| Formula | Space group | Case | Theory | Remark | Result | experiment |
|---|---|---|---|---|---|---|
| chalcopyrite ZnSiAs2 | I-42d | - | PBEsol | doubtful | electron band mass 0.34 m0 | - |
| hexagonal Ni3AuAl2 | P6/mmm | - | PET-OMat-S (machine-learned potential) | - | C44 48.64 GPa; Poisson's ratio from the Hill-averaged bulk and shear moduli 0.317; longitudinal sound speed in the polycrystalline material 4.973 km s⁻¹; transverse elastic wave velocity in the polycrystal 2.575 km s⁻¹; Debye temperature (elastic) 349.6 K | - |
| tetragonal Nb5Mn | P4/mmm | - | MS-B86bl | - | calculated bandgap energy 0.00 eV | - |
| orthorhombic ordered Mo0.25W0.75S2 | Imm2 | -0.5% uniaxial strain along [100] | r²SCAN+D3(BJ) | - | cell volume per atom 17.9 Å3/atom | - |
| orthorhombic NbMoSe4 | Pmmn | - | r²SCAN+D3(BJ) | - | lattice parameter a 3.385 Å; unit cell dimension b 12.82 Å; lattice parameter c 5.861 Å; density ρ 6.588 g/cm³; nearest-neighbor distance averaged over all atoms 2.545 Å | - |
| cubic SrVO3 | - | - | HSE06 | - | density of states N(E) averaged over approximately E_F ± 0.2 eV 0.202 states/eV per atom; spin polarization P close to the Fermi level 100 %; maximum local spin moment 0.917 Bohr magnetons | - |
| AlB3N3As | Pm | - | r²SCAN+rVV10 | - | ΔE_f -0.67 eV atom⁻¹ | - |
| triclinic C16H8N2 | P-1 | at 0.5 GPa | HSE06+D3 | - | cell volume per atom 10.1 Å3/atom | C16H8N2 (P-1) at ambient pressure: volume = 10.38 Å³/atom (103 K, diffraction) |